| crystal | space group | case | functional | remark | work function [eV] | measured |
|---|---|---|---|---|---|---|
| ordered SnSTe₀.₇₅Se₀.₂₅ | P3m1, #156 | freestanding sheet, 1L | PBEsol+D3 | doubtful | 5.0 | - |
| TiTaRu₂ | Fm3̄m, #225 | (110) surface plane, 8.8-Å-thick slab | PBEsol | - | 4.6 | - |
| alpha-lithium aluminium oxide | - | (101̄0) surface plane, 8.2-Å-thick slab | TPSS | - | 6.0 | - |
| Mg2Ni | I4/mcm | (101) surface, 5.9 Å film | LDA | - | 3.9 | - |
| CrFe₂ | Fmmm, #69 | (001) surface plane, 11.8-Å-thick slab | PBEsol | not the ground state | 4.8 | - |
| beta-SbO2 | C2/c | (001) surface, 3.9 Å film | PBEsol | - | 6.1 | - |
| rock-salt gallium mononitride | Fm3̄m, #225 | (001) surface plane, 6.3-Å-thick slab | PBE | - | 4.6 | GaN (P63mc): work function 4.1 eV |
| PdP₂ (palladium diphosphide) | C2/c, #15 | (100) surface plane, 11.8-Å-thick slab | PBE | - | 5.1 | - |
| AgInSn | P3m1 | (11-20) surface, 5.0 Å film | LDA | - | 4.3 | - |
| RhSi (rhodium monosilicide) | P2₁/c, #14 | (010) surface plane, 9.2-Å-thick slab | LDA | - | 4.8 | - |
| ZrNbN2 | P-6m2 | (11-20) surface, 9.2 Å film | PBE | - | 3.8 | - |
| PdNiSi₂ | P2₁/m, #11 | (010) surface plane, 6.8-Å-thick slab | PBE | - | 4.6 | - |
| graphite (carbon) | P6₃/mmc, #194 | freestanding sheet, 2-layer stack | r2SCAN | - | 4.3 | C (bilayer graphene on H-terminated SiC, P63/mmc): work function 4.92 eV (few layers, 2 layers, frequency-modulated Kelvin probe force microscopy) |
| AgP₂ (silver diphosphide) | P2₁/c, #14 | (001) surface plane, 3.6-Å-thick slab | PBE | - | 5.1 | - |
| CaSb₂ (calcium diantimonide) | P2₁/m, #11 | (010) surface plane, 10.7-Å-thick slab | r2SCAN | - | 4.2 | - |
| TiCrO₄ | Cmmm, #65 | (010) surface plane, 13.0-Å-thick slab | PBE | - | 6.0 | - |
| RuCoSi2 | P21 | (100) surface, 13.7 Å film | PBEsol | - | 4.5 | - |
| δ-WN | P-6m2 | (11-20) surface, 8.6 Å film | PBE | - | 4.5 | WN (phase not stated): work function 5 eV |
| Co₂Al₅ | C2/m, #12 | (100) surface plane, 4.2-Å-thick slab | WC | - | 4.2 | - |
| B3N2P | P3m1 | (11-20) surface, 4.1 Å film | r2SCAN | - | 5.3 | - |
| TaSn₂S₃Se₃ | - | I_{S} (site 1 of 3) in a sheet, substitution level 1/9 | PBE | doubtful | 5.3 | - |
| PtNiSi₂ | P4mm, #99 | (110) surface plane, 4.6-Å-thick slab | PBE | - | 4.8 | - |
| Ni2GeSi | P21/m | (010) surface, 5.1 Å film | PBE | - | 4.5 | - |
| FeNiB2 | Pmn21 | (010) surface, 15.3 Å film | LDA | doubtful | 4.5 | - |